Computed values

We ran HSE on Fe₄SiTi₃ (Im3̄m) (remark: doubtful: it includes the strain energy of another functional's geometry) and found that its ΔH_f is -0.09 eV/atom.
We ran HISS on AgHfSi₂ (P4/nmm) and found that its isotropic shear modulus μ (Hill approximation) is 80.56 GPa, its aggregate Young's modulus Y (VRH) is 201.2 GPa, its c11 is 234.4 GPa, its c12 is 120.7 GPa, its c13 is 81.95 GPa and its c33 is 183.6 GPa.
When Hf₄MnRh₃ (P4/mmm) (+2.4% uniaxial strain along [110], other dimensions held) is calculated with GGA-PBEsol, the electronic density of states near the Fermi level (within about 0.2 eV) is 0.724 states/eV per atom and the σ (uniaxial, tension positive) is 5.756 GPa.
When AuK₅O₂Pt (P4/mmm) is calculated with HSE, the calculated E_g is 0.75 eV.
We ran HSE on Ca2MnBiO6 (C2/m) (-1.6% uniaxial strain along [010]) and found that its net magnetic moment μ is 0.36 Bohr magnetons per atom.
When ordered Si₀.₅Ge₀.₅ (Pnnm) is calculated with GFN1-xTB (tight binding), the Debye characteristic temperature from elastic data is 382.7 K.
When Mg₃Se₂SnTe₂ (R3m) (-1.2% biaxial strain in the (11-20) plane) is calculated with r²SCAN, the m_e* is 0.25 mₑ.
We ran LDA on C5H7I2N5 (Pnma) and found that its m_e* is 2.89 mₑ.
When CoNiGeSi (Pm) is calculated with r²SCAN, the calculated E_g is 0.00 eV.
When FePtAl (P63/mmc) is calculated with LDA (remark: doubtful: it includes the strain energy of another functional's geometry), the ΔH_f is -0.47 eV/atom.
When Cl₆GaW (F4̄3m) is calculated with WC, the electronic density of states near the Fermi level (within about 0.2 eV) is 0.854 states/eV per atom.
We ran r²SCAN on Al₂Ru₅Ti₃ (P4/mmm) and found that its cell volume per atom is 14.0 A^3/atom.
When Co₄Ge₂Nb₃Si₂ (Immm) is calculated with GGA-PBEsol, the ΔH_f is -0.61 eV/atom.
When a two-dimensional structure of Bi₂Ge₂S₅ (on the lattice of Ge2Bi2Se5) is calculated with HSE, the nearest-neighbor distance averaged over all atoms is 2.752 Å, the thickness between the outermost atoms is 12.42 Å and the S-site bond distance averaged over the first neighbor shell is 2.819 Å.
We ran GGA-PBEsol on LaLi3Al2 (P6/mmm) (+1% uniaxial strain along [11-20], other dimensions held) and found that its strain energy is 0.205 meV/atom and its σ (uniaxial, tension positive) is 0.247 GPa.
We ran GGA-PBEsol on UCuAs2 (P4/nmm) (+1% biaxial strain in the (001) plane) and found that its net magnetic moment μ is 0.52 Bohr magnetons per atom. In experiments on unstrained UCuAs2 (P4/nmm), the saturation moment per atom is 0.3175 μB (single crystal, magnetisation).
When Ba₆K₃O₃P₂Sb (C2/m) is calculated with MACE-MPA-0 (machine-learned potential), the lowest optical phonon frequency at Γ (imaginary shown as negative) is -41.86 cm-1.
We ran HSE on Sr3Zn4Si2 (C2/m) (+2.25% biaxial strain in the (001) plane) and found that its electronic density of states near the Fermi level (within about 0.2 eV) is 0.349 states/eV per atom.
We ran r²SCAN+rVV10 on CuO₃Y (R3̄c) and found that its electronic density of states near the Fermi level (within about 0.2 eV) is 0.229 states/eV per atom.
When Al₃MnSn₂Y₃ (P6̄2m) is calculated with MACE-MPA-0 (machine-learned potential) (remark: without LO-TO splitting), the ω_max(Γ) is 278 cm-1.
We ran r²SCAN on Ag₂AuPd₄ (Immm) and found that its theoretical density is 12.51 g cm⁻³, its nearest-neighbor distance averaged over all atoms is 2.791 Å, its cell length a is 2.802 Å, its lattice parameter b is 4.012 Å, its c-axis length is 19.79 Å and its average nearest-neighbor distance at the 12-coordinate Au site is 2.829 Å.
We ran r²SCAN on SrPdIn3Ga (Cm) (-1.5% uniaxial strain along [010], other dimensions held) and found that its nearest-neighbor distance averaged over all atoms is 2.811 Å, its minimum first-shell coordination distance d_min of Pd is 2.534 Å and its longest Pd–neighbour distance in the first coordination sphere is 2.808 Å.
We ran PET-OMat-S+D3(BJ) (machine-learned potential) on C₅H₈Cl₈Ta₂O₅ (P2₁/c) and found that its cell volume per atom is 16.0 A^3/atom.
When UV₂ (Fd3̄m) (+4.5% uniaxial strain along [001], other dimensions held) is calculated with GGA-PBEsol, the electronic density of states near the Fermi level (within about 0.2 eV) is 2.054 states/eV per atom, the strain energy is 22.20 meV/atom and the σ (uniaxial, tension positive) is 9.642 GPa.
We ran r²SCAN-L on CuFeTa₂ (P4/mmm) and found that its electronic density of states near the Fermi level (within about 0.2 eV) is 0.704 states/eV per atom, its mean carrier speed at the Fermi energy is 2.846 10⁵ m/s, its spin polarization near the Fermi level is 39.44 % and its maximum spin magnetic moment on a single atom is 1.433 μB.
When SnGe4Se5 (Immm) is calculated with SOGGA11, the cell volume per atom is 21.7 A^3/atom.
When Al₂Mg₃O₆ (R3m) is calculated with SevenNet-l3i5 (machine-learned potential) (remark: without LO-TO splitting), the ω_max(Γ) is 703 cm-1.
We ran r²SCAN on AlRhSr₂ (R3m) and found that its cell volume per atom is 33.2 A^3/atom.
We ran rev-vdW-DF2 on HfSe₆TiZr (Cm) (+1% uniaxial strain along [100]) and found that its cell volume per atom is 23.9 A^3/atom.
We ran GGA-PBEsol on Cr₅O₁₂Y₃ (Ia3̄d) and found that its c44 is 38.52 GPa, its maximum spin magnetic moment on a single atom is 2.613 μB, its ν (Hill average) is 0.426, its v_L (polycrystal) is 6.124 km s⁻¹, its speed of sound (shear waves, polycrystal) is 2.198 km s⁻¹ and its Debye characteristic temperature from elastic data is 329.1 K.
We ran HSE on Cr₂N₅TiW₂ (P3m1) (+2% biaxial strain in the (0001) plane) (remark: doubtful: a reported test of magnetic order or of stability may not show what is said of it) and found that its net magnetic moment μ is 0.35 Bohr magnetons per atom.
We ran MS2 on FeHf₃Rh₂ (P4/mmm) (remark: doubtful) and found that its net magnetic moment μ is 0.21 Bohr magnetons per atom.